Calculated properties

Mg3Y4Ag (space group P4/mmm) | rSCAN | DOS near EF (about ±0.2 eV): 0.990 states/eV per atom
Ge2Si (space group I4/mmm), started as MoSi2 type | r²SCAN-L | DOS near EF (about ±0.2 eV): 0.453 states/eV per atom | mean magnitude of the group velocity on the Fermi surface: 9.995 10⁵ m/s | relative energy vs. the I4/mmm polymorph: 46.77 meV per atom
triclinic La2AgAuO4 (space group P-1), +2% uniaxial deformation along [010], cell otherwise fixed | HSE06 | effective mass of electrons: 0.60 m0
trigonal Sn2PtS3Se3 (space group P3m1), -0.5% strain applied along the [1-100] axis | TPSSh | theoretical energy band gap: 0.89 eV
tetragonal Li2CsICl2 (space group I-42m) | DD-PBE0 | theoretical energy band gap: 7.13 eV
rhombohedral Li6UO6 (space group R-3) | PBEsol (remark: without LO-TO splitting) | maximum zone-center phonon frequency (no LO-TO splitting): 708 cm^-1
rhombohedral ordered Ge0.8Si0.2C (space group R3m) | HSE06 (remark: doubtful: it includes the strain energy of another functional's geometry) | heat of formation: 0.85 eV per atom
cubic AlN (space group F-43m), pressurized to 9 GPa | HSE06 | V/N: 10.0 Å³ per atom; vs observed: AlN (P63mc) at ambient pressure: volume = 10.43 Å³/atom (diffraction)
tetragonal TiPt8 (space group I4/mmm), -1% strain applied along the [001] axis | EAM (force field) | V/N: 15.2 Å³ per atom; vs observed: unstrained TiPt8 (I4/mmm): volume = 14.96 Å³/atom (diffraction)
hexagonal NbIrCo (space group P6_3/mmc) | r²SCAN+rVV10 | heat of formation: -0.36 eV per atom
tetragonal Y2Pd5Si2 (space group P4/mmm) | HSE06 | stiffness matrix element C33: 209.7 GPa | stiffness matrix element C44: 77.77 GPa | Poisson's ratio (Voigt–Reuss–Hill average): 0.309 | vL (polycrystal): 5.105 km/s | shear sound speed (polycrystalline): 2.685 km/s | ΘD (elastic): 347.4 K
cubic Rh3Au (space group Pm-3m) | LDA (remark: without LO-TO splitting) | maximum zone-center phonon frequency (no LO-TO splitting): 219 cm^-1